First-principles data

With r2SCAN, we obtain for Co$_{4}$H [P$\bar{3}$m1, trigonal] a maximum local magnetic moment of 1.95 μB, a magnetic polarization J of 1.79 T, an unsigned degree of spin polarisation at E$_{F}$ of 65 % and an energetic preference for ferromagnetism over the lowest-lying alternative ordering of 115 meV per magnetic atom.
With r²SCAN, from the optical spectrum, we obtain for Sc$_{3}$IrZn$_{2}$ [Cmmm, orthorhombic] an intraband plasma energy ħω_p of 3.99 eV.
Calculations on SmNbB$_{4}$ [P6/mmm, hexagonal] with PBEsol yield a smallest principal value of the phonon-limited resistivity tensor at 300 K of 6.46 μΩ cm, a ρ$_{max}$/ρ$_{min}$ over crystal directions of 1.99, a Ziman resistivity ρ$_{e}$-ph at T = 77 K of 0.57 μΩ cm, a phonon-limited TCR at 300 K of 0.493 % per K, an electron mean free time in the Drude model at 300 K of 34.1 fs and a PBEsol plasma energy of 4.30 eV.
With r2SCAN, we obtain for the (100) face of BeZnSn$_{2}$As$_{4}$ [I$\bar{4}$, tetragonal] a γ$_{surf}$ of 0.82 J/m^2.
Calculations on Zr$_{6}$PdBi$_{2}$ [P$\bar{6}$2m, hexagonal] with the Boltzmann equation for a metal (on r²SCAN's electron-phonon coupling, with PBEsol's spin-orbit correction) yield a r2SCAN electron mean free path at 300 K, including any spin-orbit correction of 3.8 nm, a ρ$_{ph}$(300 K) from r2SCAN with any SOC correction of 53.16 μΩ cm, a r2SCAN square-wire resistivity ρ (w = 8 nm, T = 300 K, any SOC correction included) of 27.1 μΩ cm, a Drude relaxation time at 300 K (r2SCAN, with any spin-orbit correction) of 9.3 fs, a ρ$_{max}$/ρ$_{min}$ over crystal directions of 6.78 and a smallest principal value of the phonon-limited resistivity tensor at 300 K of 22.94 μΩ cm.
With r2SCAN, we obtain for the (10$\bar{1}$3) face of Fe$_{2}$Co$_{3}$Ge [P$\bar{3}$m1, trigonal] a γ$_{surf}$ of 2.26 J/m^2.
With r²SCAN+rVV10, we obtain for Rb2ZrTe3 [P21/c] a modulus of elasticity in shear of 7 GPa and a Young's modulus of elasticity of 18 GPa.
With r2SCAN, we obtain for the (201) face of Sc$_{5}$Rh [C2/m, monoclinic] a γ$_{surf}$ of 1.26 J/m^2.
With linear response in r²SCAN, we obtain for ScAlGe [Cmcm] an electron-phonon coupling parameter λ$_{el}$-ph of 0.33.
With r²SCAN+U, we obtain for CuNb$_{2}$O$_{6}$ [Pbcn, orthorhombic] (remark: without scattering by spins) a κ$_{L}$ along a at 300 K (BTE, r2SCAN+U) of 3.35 W/m-K, a r2SCAN+U phonon thermal conductivity in the b direction at 300 K from the Boltzmann transport equation of 5.11 W/m-K, a lattice thermal conductivity along the c axis at 300 K (BTE, r2SCAN+U) of 4.96 W/m-K, a lattice thermal conductivity along the most conductive direction at 300 K (BTE, r2SCAN+U) of 5.11 W/m-K and an average κ$_{L}$ at 300 K without isotope scattering (r2SCAN+U, phonon BTE) of 4.51 W/m-K.
Calculations on Zn2PbSiAs4 [I-4] with r2SCAN yield a formation enthalpy of -0.19 eV atom⁻¹.
With r2SCAN, we obtain for YAgSn [P6$_{3}$mc, hexagonal] a formation enthalpy of -0.67 eV atom⁻¹.
Calculations on monoclinic LiYO$_{2}$ with r2SCAN yield a formation enthalpy of -3.16 eV atom⁻¹.
With r2SCAN, we obtain for siegenite (Ni$_{2}$CoS$_{4}$) a bulk modulus B$_{0}$ of 88 GPa.
Calculations on the (113) face of NdPdBi$_{2}$ [P4/nmm, tetragonal] with r²SCAN+rVV10 yield a γ$_{surf}$ of 0.97 J/m^2.
With derived from Eliashberg theory (on r²SCAN's linear response, with PBEsol's spin-orbit correction), we obtain for Hf$_{2}$Sn [P6$_{3}$/mmc, hexagonal] (spin-orbit: if heavy) a depairing critical current density in the clean limit of 0.00 MA/cm².
Calculations on BaTiF$_{6}$ [R$\bar{3}$m, rhombohedral] with r²SCAN+U+rVV10 yield a hole effective mass in the lightest direction of 2.38 m₀, a highest hole effective mass in any crystal direction of 10.53 m₀, an energy separation between the VBM and the opposite-spin valence band edge of 0.00 eV and a splitting between the top two valence bands at the VBM of 0.47 eV.
Calculations on Zr$_{2}$Nb$_{2}$C$_{3}$ [C2/m, monoclinic] with PBEsol yield an ω$_{log}$ of 33.7 meV and a λ⟨ω²⟩ of 573 meV².
Calculations on MgCoZn [Imma, orthorhombic] with r2SCAN yield a maximum local magnetic moment of 1.53 μB, a magnetic polarization J of 0.00 T, an unsigned degree of spin polarisation at E$_{F}$ of 0.00 % and an energetic preference for ferromagnetism over the lowest-lying alternative ordering of -5 meV per magnetic atom.
Calculations on Al$_{2}$SnTe [I$\bar{4}$2d, tetragonal] with r²SCAN+rVV10 yield a phonon thermal conductivity κ$_{ph}$ in the direction where it is highest, from the Boltzmann equation with r2SCAN at 300 K of 19.28 W/m-K.
With r²SCAN+rVV10, we obtain for V$_{5}$GaC$_{2}$ [Cmcm, orthorhombic] (spin polarization neglected) a mass per unit volume of 6.28 g/cm³, an E$_{coh}$ of 5.88 eV atom⁻¹ and a density of states at the Fermi level of 0.433 per eV per atom.
With r2SCAN, we obtain for LaNiP [P6$_{3}$/mmc, hexagonal] a proportion of the positive part of the thermal expansion coefficient α at 300 K cancelled by phonons with Grüneisen parameter γ < 0, from the r2SCAN functional of 0.00 % and a mean linear thermal expansion coefficient at 300 K within the full quasi-harmonic approximation (r2SCAN) of 10.8 10⁻⁶/K.
Calculations on Ti$_{3}$Ge$_{7}$O$_{20}$ [Cmmm, orthorhombic] with r2SCAN (remark: without LO-TO splitting) yield a highest optical phonon frequency at Γ of 836 cm⁻¹.
Calculations on Ba$_{4}$ZrN$_{4}$ [P$\bar{1}$, triclinic] with r2SCAN yield a net spin moment of 0.00 μB per atom.
With r2SCAN, we obtain for the (210) face of Heusler Co$_{2}$MnSb a work function of 4.12 eV.
With r²SCAN with the coupling to phonons, we obtain for MgTi4N5 [I4/m] a γ (r2SCAN) of 8.88 mJ/(mol K²).
Calculations on chalcopyrite MgSiAs2 [I-42d] with Boltzmann equation in r²SCAN+rVV10 yield a relative coherence contribution to the lattice thermal conductivity at 300 K (dispersion-corrected r2SCAN) of 0.65 %, a max/min LTC anisotropy at 300 K (DFT-r2SCAN + BTE) of 1.01, a worst-direction phonon thermal conductivity k$_{ph}$ at 300 K (Boltzmann transport, r2SCAN) of 19.69 W/m-K, an average frequency-normalised phonon broadening at 300 K from r2SCAN including dispersion interactions of 0.5 % and an average κ$_{L}$ at 300 K (BTE, r2SCAN) of 19.75 W/m-K.
Calculations on TaMo$_{7}$ [C2/m, monoclinic] with r2SCAN yield a bulk modulus B$_{0}$ of 265 GPa.
Calculations on Ag$_{6}$Au$_{3}$In [P2$_{1}$/m, monoclinic] with r2SCAN yield a transport spin polarisation P$_{t}$ (negative for minority spin) of 0.00 %, a minimum directional plasma frequency of 5.86 eV, a highest Drude plasma frequency along any direction of 6.71 eV, an electron mean free path–resistivity product λρ_0 of 13.2 10⁻¹⁶ Ω m², a ρ × λ (best axis) of 12.0 10⁻¹⁶ Ω m² and a ρλ along the worst axis of 15.6 10⁻¹⁶ Ω m².
Calculations on the (01-15) surface of Sc4GaS3 [R-3m] with r2SCAN yield a work function of 2.93 eV.
Calculations on DyCoSn [Pnma, orthorhombic] with r2SCAN yield a V/N of 20.9 Å³/atom. In the lab, DyCoSn (Pnma) shows a volume of 20.26 Å³/atom (diffraction).
Calculations on the (11-20) surface of Li4Sn3O8 [R-3m] with r2SCAN yield an ionization potential of 6.18 eV.